| Crystal | Space group | Theory | V/N [A^3/atom] | measured |
|---|---|---|---|---|
| U2Ni12P7 | P-6 | r2SCAN | 12.3 | - |
| Au3Hg | R-3m | r2SCAN | 18.6 | - |
| CdF2 | P-62m | HSE06 | 12.0 | CdF2 (Fm-3m): volume = 13.03 Å³/atom (diffraction) |
| D022 TiAl3 | - | PBE | 15.9 | - |
| UTi2O6 | C2/m | r2SCAN+rVV10 | 12.4 | volume = 12.45 Å³/atom (diffraction) |
| K2NaAlSb2 | Ibam | PBE | 33.3 | - |
| Ti6WB2 | Cmmm | r2SCAN | 14.1 | - |
| Ba2CaF6 | I4/mmm | r2SCAN0 | 17.4 | - |
| Li4Cu7S7 | P3m1 | r2SCAN | 15.2 | - |
| CaRh5Ge3 | Cmcm | r2SCAN | 17.0 | - |
| Rb2MoBr6 | I4/mmm | r2SCAN | 33.2 | - |
| HoScS2 | R-3m | PBE | 19.2 | - |
| NiSbP | Cc | r2SCAN | 18.9 | - |
| MgPt2O4 | I41 | r2SCAN | 11.4 | - |
| Cs4MnPF3 | P4/nmm | r2SCAN | 27.4 | - |
| IrAsS | Pca21 | r2SCAN+rVV10 | 16.2 | - |